DFT results

monoclinic InGaCrF6 (C2) by r2SCAN+U and HSE06 -> elastic constant (C44) 10.7 GPa, elastic constant (C55) 9.8 GPa, elastic constant (C66) 12.3 GPa, elastic constant (C15) 2.7 GPa, elastic constant (C25) -4.9 GPa, elastic constant (C35) -1.3 GPa
tetragonal HgCdTe2 (P-4m2) by r2SCAN+rVV10 and r2SCAN -> elastic constant (C11) 65.3 GPa, elastic constant (C12) 26.2 GPa, elastic constant (C13) 37.9 GPa, elastic constant (C33) 53.0 GPa, elastic constant (C44) 19.3 GPa, elastic constant (C66) 7.7 GPa
tetragonal copper zinc tin sulfide (Cu2ZnSnS4) (P-42c) by DFT (r2SCAN) -> elastic constant (C11) 103 GPa, elastic constant (C12) 64.4 GPa, elastic constant (C13) 64.8 GPa, elastic constant (C33) 104 GPa, elastic constant (C44) 45.2 GPa, elastic constant (C66) 44.4 GPa
orthorhombic lead monoxide (PbO) (Pmn21) by r2SCAN+rVV10 and r2SCAN -> elastic constant (C44) 8.2 GPa, elastic constant (C55) 4.9 GPa, elastic constant (C66) 6.8 GPa
Mg3ZnO4 (Cm) by DFT (r2SCAN) -> elastic constant (C44) 49.3 GPa, elastic constant (C55) 44.2 GPa, elastic constant (C66) 52.5 GPa, elastic constant (C15) -17.2 GPa, elastic constant (C25) -3.7 GPa, elastic constant (C35) -3.3 GPa
rhombohedral SiP2S6 (R3) by r2SCAN+rVV10 and r2SCAN -> elastic constant (C11) 118 GPa, elastic constant (C12) 28.9 GPa, elastic constant (C13) 0.8 GPa, elastic constant (C33) 36.8 GPa, elastic constant (C44) 7.2 GPa, elastic constant (C14) -0.8 GPa
monoclinic CuAsO2 (C2) by DFT (r2SCAN) -> elastic constant (C44) 36.0 GPa, elastic constant (C55) 28.0 GPa, elastic constant (C66) 34.3 GPa, elastic constant (C15) 0.3 GPa, elastic constant (C25) -2.6 GPa, elastic constant (C35) -11.7 GPa
sillenite-type Bi12GeO20 by DFT (r2SCAN) -> elastic constant (C11) 129 GPa, elastic constant (C12) 29.7 GPa, elastic constant (C44) 25.3 GPa; vs experiment: C11 = 128 GPa (point group 23, single crystal), C12 = 30.5 GPa (single crystal, 300 K), C44 = 25.52 GPa
orthorhombic YCrWO6 (Pna21) by r2SCAN+U and HSE06 -> elastic constant (C11) 294 GPa, elastic constant (C12) 133 GPa, elastic constant (C13) 75.6 GPa, elastic constant (C22) 300 GPa, elastic constant (C23) 114 GPa, elastic constant (C33) 404 GPa
orthorhombic monopotassium phosphate (KH2PO4) (Fdd2) by DFT (r2SCAN) -> elastic constant (C44) 13.3 GPa, elastic constant (C55) 12.6 GPa, elastic constant (C66) 45.2 GPa
monoclinic AgAsO2 (C2) by DFT (r2SCAN) -> elastic constant (C46) -9.2 GPa
orthorhombic BaMoO3 (C2221) by r2SCAN+U and PBEsol+U -> elastic constant (C44) 45.2 GPa, elastic constant (C55) 39.6 GPa, elastic constant (C66) 58.2 GPa
monoclinic Cd2Sn2SbP3 (C2) by r2SCAN+rVV10 and r2SCAN -> elastic constant (C11) 97.6 GPa, elastic constant (C12) 48.4 GPa, elastic constant (C13) 36.1 GPa, elastic constant (C22) 82.4 GPa, elastic constant (C23) 48.1 GPa, elastic constant (C33) 97.4 GPa
rhombohedral MgIn2GeO6 (R3) by DFT (r2SCAN) -> elastic constant (C11) 326 GPa, elastic constant (C12) 143 GPa, elastic constant (C13) 86.8 GPa, elastic constant (C33) 236 GPa, elastic constant (C44) 80.2 GPa, elastic constant (C14) 13.2 GPa
rhombohedral Ca3Lu4O9 (R3) by DFT (r2SCAN) -> elastic constant (C11) 229 GPa, elastic constant (C12) 106 GPa, elastic constant (C13) 66.7 GPa, elastic constant (C33) 267 GPa, elastic constant (C44) 35.5 GPa, elastic constant (C14) 4.2 GPa
Mg2CoF6 (R3) by r2SCAN+U and HSE06 -> elastic constant (C11) 112 GPa, elastic constant (C12) 44.8 GPa, elastic constant (C13) 44.2 GPa, elastic constant (C33) 112 GPa, elastic constant (C44) 39.3 GPa, elastic constant (C14) -4.3 GPa
Bi2CuScS5 (Cmc21) by DFT (r2SCAN) -> elastic constant (C11) 113 GPa, elastic constant (C12) 10.8 GPa, elastic constant (C13) 22.2 GPa, elastic constant (C22) 24.1 GPa, elastic constant (C23) 13.0 GPa, elastic constant (C33) 55.6 GPa
hexagonal Sr7H12Br2 (P-6) by DFT (r2SCAN) -> elastic constant (C11) 71.8 GPa, elastic constant (C12) 20.3 GPa, elastic constant (C13) 21.7 GPa, elastic constant (C33) 81.3 GPa, elastic constant (C44) 30.8 GPa
orthorhombic MgCd2O3 (Cmc21) by DFT (r2SCAN) -> elastic constant (C11) 158 GPa, elastic constant (C12) 107 GPa, elastic constant (C13) 94.3 GPa, elastic constant (C22) 157 GPa, elastic constant (C23) 95.1 GPa, elastic constant (C33) 117 GPa
rhombohedral KNiP3O9 (R3) by r2SCAN+U and HSE06 -> elastic constant (C15) -2.5 GPa
orthorhombic Na2PtSe2 (Cmc21) by DFT (r2SCAN) -> elastic constant (C44) 17.1 GPa, elastic constant (C55) 7.3 GPa, elastic constant (C66) 11.7 GPa
monoclinic In2(BF4)F (Cm) by r2SCAN+rVV10 and r2SCAN -> elastic constant (C44) 9.5 GPa, elastic constant (C55) 8.3 GPa, elastic constant (C66) 9.5 GPa, elastic constant (C15) 0.4 GPa, elastic constant (C25) -1.3 GPa, elastic constant (C35) 6.7 GPa
monoclinic CaFe2F10 (Pc) by r2SCAN+U and HSE06 -> elastic constant (C46) 3.9 GPa
monoclinic POF (P21) by r2SCAN+rVV10 and r2SCAN -> elastic constant (C46) 5.5 GPa